First-principles data

Calculations on VSSe (space group P6̄m2) with PBE+D3(BJ) yield a N(E) within ~0.2 eV of EF of 0.622 states/eV per atom, a spin polarisation in the vicinity of the Fermi level of -30.92 % and a largest atomic spin magnetic moment of 0.717 Bohr magnetons. Calculations on Li₃Ag₃Sn₂ (space group Pmm2) with DFT-r2SCAN yield a N(E) within ~0.2 eV of EF of 0.254 states/eV per atom. Calculations on Li₂Zn₂AlSb (space group R3m) (+2% uniaxial strain along [0001], other dimensions held) with DFT (LDA) yield a N(E) within ~0.2 eV of EF of 0.281 states/eV per atom, a strain-induced change in total energy of 1.844 meV/atom and a uniaxial stress (+ tensile, − compressive) of 1.942 GPa. Calculations on LiPdGa₂ (space group Fm3̄m) with DFT-r2SCAN yield a N(E) within ~0.2 eV of EF of 0.213 states/eV per atom and a mean magnitude of the group velocity on the Fermi surface of 11.22 10⁵ m/s. Calculations on fluorite-type PtAl₂ with DFT (LDA) yield a N(E) within ~0.2 eV of EF of 0.398 states/eV per atom and a mean magnitude of the group velocity on the Fermi surface of 9.842 10⁵ m/s. With DFT-r2SCAN, we obtain for delta-TiH2 (space group Fm-3m) (at 9 GPa) a N(E) within ~0.2 eV of EF of 0.519 states/eV per atom and a mean magnitude of the group velocity on the Fermi surface of 2.066 10⁵ m/s. Calculations on B2 RuAl (space group Pm-3m) (+1.6% uniaxial strain along [001]) with DFT-PBE yield a N(E) within ~0.2 eV of EF of 0.812 states/eV per atom, a mean magnitude of the group velocity on the Fermi surface of 5.445 10⁵ m/s, a strain-induced change in total energy of 2.438 meV/atom and a uniaxial stress (+ tensile, − compressive) of 3.530 GPa. Calculations on BaCaNb₂O₆ (space group P4/mmm) (+3.6% shear strain between [001] and [110]) with DFT-r2SCAN yield a N(E) within ~0.2 eV of EF of 0.243 states/eV per atom, a strain-induced change in total energy of 3.328 meV/atom and a shear stress of 2.239 GPa. With revPBE, we obtain for SbTe₄ (space group P4/mcc) (remark: doubtful) a N(E) within ~0.2 eV of EF of 0.357 states/eV per atom. With DFT-PBE, we obtain for W (space group Im-3m) a N(E) within ~0.2 eV of EF of 0.448 states/eV per atom, a mean magnitude of the group velocity on the Fermi surface of 7.988 10⁵ m/s, a direction-averaged ωp of 7.412 eV and an orientation-averaged ρλ product of 8.586 10⁻¹⁶ Ω m². When it is measured, the plasma energy is 6.2 eV (295 K, Drude fit). When W (Im-3m) is measured, the product of resistivity and mean free path is 10.1 10⁻¹⁶ Ω m² (film, by Fuchs' model, Fuchs-Sondheimer fit of resistivity against thickness). With DFT-PBE, we obtain for HfZr2Ti2N5 (space group R-3m) (+2% uniaxial strain along [0001]) a N(E) within ~0.2 eV of EF of 0.362 states/eV per atom. Calculations on Ta4BC (space group I422) (+6.75% shear strain between [001] and [100]) with DFT-r2SCAN yield a N(E) within ~0.2 eV of EF of 0.460 states/eV per atom, a strain-induced change in total energy of 30.87 meV/atom and a shear stress of 11.12 GPa. With WC, we obtain for CSi₃ (space group Pmma) a N(E) within ~0.2 eV of EF of 0.127 states/eV per atom. Calculations on SnHgSTe (space group Pmm2) with DFT (LDA) yield a N(E) within ~0.2 eV of EF of 0.175 states/eV per atom, a mean magnitude of the group velocity on the Fermi surface of 5.514 10⁵ m/s, a Voigt–Reuss–Hill shear modulus of 13.48 GPa, a Young's modulus E in the Hill approximation of 36.25 GPa, a Voigt-Reuss-Hill Poisson ratio ν_VRH of 0.345 and a polycrystalline longitudinal sound velocity of 2.751 km s⁻¹. With DFT-r2SCAN, we obtain for NbSi₂C₃ (space group I4̄m2) (-3% uniaxial strain along [001], other dimensions held) a N(E) within ~0.2 eV of EF of 0.406 states/eV per atom, a strain-induced change in total energy of 10.83 meV/atom and a uniaxial stress (+ tensile, − compressive) of -9.780 GPa. Calculations on Ga₃AlPSb₃ (space group P3m1) (on the lattice of Ga3AlAsSb3) with DFT-PBE yield a N(E) within ~0.2 eV of EF of 0.062 states/eV per atom. Calculations on Co₃Pt₂Ni₃ (space group Pm) (+4.5% uniaxial strain along [010], other dimensions held) with revPBE yield a N(E) within ~0.2 eV of EF of 1.232 states/eV per atom, a spin polarisation in the vicinity of the Fermi level of -72.35 % and a largest atomic spin magnetic moment of 1.869 Bohr magnetons. Calculations on CuNi (space group P6̄m2) with DFT-r2SCAN (remark: doubtful) yield a N(E) within ~0.2 eV of EF of 0.796 states/eV per atom, a spin polarisation in the vicinity of the Fermi level of -53.86 % and a largest atomic spin magnetic moment of 0.474 Bohr magnetons. Calculations on MoCSi (space group I4mm) (+3% biaxial strain in the (001) plane) with optB88-vdW yield a N(E) within ~0.2 eV of EF of 0.727 states/eV per atom and a mean magnitude of the group velocity on the Fermi surface of 4.049 10⁵ m/s. Calculations on ZrMoCo₆ (space group Pmm2) with DFT-PBE yield a N(E) within ~0.2 eV of EF of 1.156 states/eV per atom, a spin polarisation in the vicinity of the Fermi level of -35.56 % and a largest atomic spin magnetic moment of 0.769 Bohr magnetons. Calculations on Zr₅CN₄ (space group C2/m) (+1% biaxial strain in the (100) plane) with DFT-PBEsol yield a N(E) within ~0.2 eV of EF of 0.301 states/eV per atom, a strain-induced change in total energy of 3.665 meV/atom and a ⟨σ∥⟩ (tension positive) of 5.040 GPa. With LAK, we obtain for MoVP2Br2 (space group P-6m2) a N(E) within ~0.2 eV of EF of 0.933 states/eV per atom. With DFT-PBEsol, we obtain for Ag2PdSn (space group Pm) a N(E) within ~0.2 eV of EF of 0.358 states/eV per atom. Calculations on TiNbN₂ (space group P4/mmm) with AM05 yield a N(E) within ~0.2 eV of EF of 0.479 states/eV per atom and a mean magnitude of the group velocity on the Fermi surface of 7.455 10⁵ m/s.